First-principles data

Q: What does DFT-r2SCAN give for As4 Mn2 Ti1 V1 (P2/m)?
A: The atomic volume is 17 Å³/atom.

Task: estimate the DFT-r2SCAN result for Ba3Mg2Zn3 (Cmcm).
Answer: atomic volume 33 Å³/atom

Task: estimate the DFT-r2SCAN result for ordered TiCoCuGa0.5Al0.5 (P-4m2).
Answer: atomic volume 13 Å³/atom

Q: What does DFT-r2SCAN give for Ga3 Rh1 Ru2 (P4/mmm)?
A: The atomic volume is 13 Å³/atom.

Task: estimate the DFT-r2SCAN result for TaNb3C2As2 (P3m1).
Answer: atomic volume 14 Å³/atom

Q: What does r2SCAN+rVV10 give for K2 Nd1 Pr1 Se4 (P2/m)?
A: The atomic volume is 31 Å³/atom.

Task: estimate the DFT-r2SCAN result for Nb6 Ta1 Ti8 (R-3).
Answer: atomic volume 18 Å³/atom

Task: estimate the DFT-r2SCAN result for Au4 Ba7 Pt1 (Cm).
Answer: atomic volume 40 Å³/atom

Q: What does DFT-r2SCAN give for Mo1 Pd1 Pt1 (Pmmm)?
A: The atomic volume is 15 Å³/atom.

When C4H3BrN2O (P21/c) is measured, the volume is 11.87 Å³/atom (173 K, diffraction).
Task: estimate the r2SCAN+rVV10 result for C4H3BrN2O (P2_1/c).
Answer: atomic volume 11 Å³/atom

Task: estimate the DFT-r2SCAN result for Co1 Pa1 S4 U1 (P-1).
Answer: atomic volume 21 Å³/atom

Task: estimate the r2SCAN+U result for Lu1 O6 Sr2 W1 (C2/m).
Answer: atomic volume 14 Å³/atom

Q: What does DFT-r2SCAN give for In3 Na3 S8 Te1 (R-3m)?
A: The atomic volume is 23 Å³/atom.

Q: What does DFT-r2SCAN give for Ge3 La1 Zn4 (P4/mmm)?
A: The atomic volume is 19 Å³/atom.

Q: What does DFT-r2SCAN give for Sr3Pd8Au (R-3m)?
A: The atomic volume is 20 Å³/atom.

Q: What does DFT-r2SCAN give for Pt1 Sr1 Zn1 (P6_3/mmc)?
A: The atomic volume is 24 Å³/atom.